[revPBE] cubic SZn: atomic volume = 21 Å³ per atom; vs observed: volume = 19.78 Å³/atom (diffraction)
[vdW-DF2] Cu₂MgS₄Si (No. 31): atomic volume = 20 Å³ per atom; vs observed: volume = 18.83 Å³/atom (293 K, diffraction)
[an optimally tuned hybrid with spin-orbit coupling] LaCuOSe (P4/nmm), on the r2SCAN structure: calculated smallest direct band-gap energy E_g,dir = 2.99 eV; vs observed: band gap = 2.8 eV (powder, diffuse reflectance absorption edge)
[rVV10] FeOCl (Pmmn): calculated smallest direct band-gap energy E_g,dir = 0.30 eV